In2TiO5 [Cmcm, orthorhombic], neutral point defect Ti_i, vs. pure elements, 32 atoms/cell by r²SCAN => formation energy -0.32 eV
SrNi2V2O8 [R-3, rhombohedral], point defect S_O (4-fold site), 1 in every 32 substituted by WC => net spin moment of the cell 0.000 μB, largest spin moment on one atom 1.418 μB
Sc5SiS5 [C2/m, monoclinic], point defect Lu_Sc (site 1 of 3), 1 in every 20 substituted by r²SCAN => lattice constant a 11.80 Å, lattice constant b 5.263 Å, lattice constant c 7.428 Å, mean distance from the doped site to its 6 nearest neighbours 2.680 Å, change in volume per atom 0.642 %
Sb2SSeTe, neutral point defect V_Se in a sheet, calculated in a cell of 20 atoms by HSEsol => ionization energy 5.05 eV
MgInVCl6 [P312, trigonal] by PBEsol => net magnetic moment 0.22 μB/atom
HgZn5S6 [P3m1, trigonal] by PBEsol => lattice constant a 3.832 Å, lattice constant c 19.00 Å
CsCo2P2 (100) surface [I4/mmm, tetragonal], 12.7 Å thick by PBEsol => density of states within about 0.2 eV of the Fermi level 0.427 states/eV per atom, spin polarisation near the Fermi level 1.83 %, largest spin moment on one atom 0.522 μB
Ag6ZnSn2 [Immm], neutral Ag vacancy (10-fold site), 27-atom cell, from the pure elements by LDA (remark: doubtful: it includes the strain energy of another functional's geometry) => formation energy 1.14 eV
Fe3Ge [Pm-3m, cubic] by r2SCAN+rVV10 => density of states within about 0.4 eV of the Fermi level 0.497 states/eV per atom, largest spin moment on one atom 2.709 μB; vs lab value: ordered moment 2.2 μB (for Fe, by magnetisation measurements)
Hf3RuZn2 [P4/mmm, tetragonal] by N12 (remark: doubtful: it includes the strain energy of another functional's geometry) => formation energy -0.37 eV/atom
Ba2AgCu3As4 [P-4m2, tetragonal] by vdW-DF2 => density of states within about 0.4 eV of the Fermi level 0.380 states/eV per atom
Mg4NbPd5 [P4/mmm], (110) surface, 8.3 Å film by PBEsol => surface energy 1.51 J/m2
YGe2NbO8 [I-4m2, tetragonal], point defect Bi_Ge (site 1 of 2), 1 in every 6 substituted by PBEsol (remark: doubtful) => net spin moment of the cell 0.108 μB, largest spin moment on one atom 0.016 μB
delta-GaSe [P6_3mc, hexagonal], 2D form, 1-layer by r2SCAN+D3(BJ) => cleavage energy 0.26 J/m2
CaYPd5Ge2 [P4/mmm, tetragonal], neutral point defect H_i, calculated in a cell of 36 atoms by r²SCAN => density of states within about 0.4 eV of the Fermi level 0.427 states/eV per atom
NbRh, (001) film, about 11 Å thick, with Zr for the outermost Nb by HSE06 => density of states within about 0.2 eV of the Fermi level 0.650 states/eV per atom